First-principles data

Task: estimate the DD-r2SCANH result for K2Na2GeO4 [C2/m, #12] (using the K2Na2SnO4 cell parameters).
Answer: theoretical electronic band gap 3.39 eV

Task: estimate the HSE06 result for calcium indium titanium oxide (CaIn2TiO6) [R3, #146] (pressure: 3 GPa).
Answer: theoretical electronic band gap 4.43 eV

Q: What does HSE06 give for Rb4TeSeS4 [Cm, #8]?
A: The theoretical electronic band gap is 2.04 eV.

Q: What does N12-SX give for cesium thallium chloride (Cs4TlCl5) [I4, #79] (uniaxial [100] strain of -1.2%)?
A: The theoretical electronic band gap is 5.24 eV.

Q: What does r2SCAN+D3(BJ) give for aluminum gallium tin iodide (AlGaSnI6) [R3, #146] (uniaxial [1-100] strain of +1%)?
A: The theoretical electronic band gap is 2.45 eV.

Q: What does SCAN0 give for LaTlS2 [R3m]?
A: The theoretical electronic band gap is 3.43 eV.

Q: What does PBEsol give for Ti3InB4 [Pmmm]?
A: The theoretical electronic band gap is 0.00 eV.

Q: What does HSE06 give for magnesium zinc oxide (Mg5ZnO6) [P4/mmm, #123] (pressure: 3 GPa)?
A: The theoretical electronic band gap is 4.81 eV.

Q: What does HSE06 give for Sr2ScAgO4 [P4/mmm] (on the lattice of Ba2ScAgO4)?
A: The theoretical electronic band gap is 3.26 eV.

Task: estimate the HSE06 result for wurtzite-stannite Cu2CdSiS4.
Answer: theoretical electronic band gap 2.33 eV
In experiments on it, the optical gap is 2.52 eV (at an unstated temperature, by diffuse reflectance spectroscopy).

Task: estimate the HISS result for scandium palladium nitride (Sc3PdN) [I4/mcm, #140] (using the Sc3PdO cell parameters).
Answer: theoretical electronic band gap 0.00 eV

Task: estimate the LC-ωPBE result for palmierite-type Sr3V2O8 (biaxially strained by +3% in the (10-10) plane, cell otherwise fixed).
Answer: theoretical electronic band gap 10.74 eV
When unstrained Sr3V2O8 (rhombohedral, R-3m) is measured, the optical gap is 3.85 eV (fundamental absorption boundary, optical absorption).

Task: estimate the r2SCAN result for LaYPd2 intermetallic [Fm-3m, #225].
Answer: theoretical electronic band gap 0.00 eV

Task: estimate the r2SCAN result for Na3H2At [I4/mmm, #139] ((001) in-plane biaxial strain of +2%).
Answer: theoretical electronic band gap 3.73 eV

Q: What does HSE06 give for LaHg3Al [I4mm] (+1% biaxial strain in the (001) plane, other dimensions held)?
A: The theoretical electronic band gap is 0.00 eV.

Task: estimate the HSE06 result for Nb5Mo intermetallic [Cmmm, #65].
Answer: theoretical electronic band gap 0.00 eV

Q: What does BEEF-vdW give for cooperite (PtS) (uniaxial [100] strain of -1%)?
A: The theoretical electronic band gap is 0.26 eV.
In experiments on unstrained PtS (P42/mmc), the band gap is 0.64 eV (thermal gap).

Q: What does GW (G₀W₀@PBEsol) give for Zn5S2SeTe2 [R3m, #160] (uniaxial [1-100] strain of +0.5%)?
A: The theoretical electronic band gap is 1.18 eV.

Q: What does evGW0@r2SCAN give for scandium yttrium oxide (Sc5YO9) [P3m1, #156]?
A: The theoretical electronic band gap is 5.68 eV.

Q: What does OFR2 give for Zr2Ir intermetallic [I4/mcm, #140] (shear strain of +4.5% between the [100] and [001] directions)?
A: The theoretical electronic band gap is 0.00 eV.
In the lab, unstrained Zr2Ir (I4/mcm) shows a band gap of 0 eV (a metal, no gap).

Q: What does HSE06 give for RuIr2Cu intermetallic [P4/mmm, #123]?
A: The theoretical electronic band gap is 0.00 eV.

Task: estimate the r2SCAN0 result for aluminum tin oxide (Al4SnO8) [C2/m, #12].
Answer: theoretical electronic band gap 6.68 eV

Task: estimate the HSE06 result for cesium gallium sulfide (CsGaS2) [I4/mcm, #140].
Answer: theoretical electronic band gap 3.79 eV

Q: What does GW (G₀W₀@PBEsol) give for cesium tin fluoride (CsSnF3) [R3c, #161]?
A: The theoretical electronic band gap is 6.09 eV.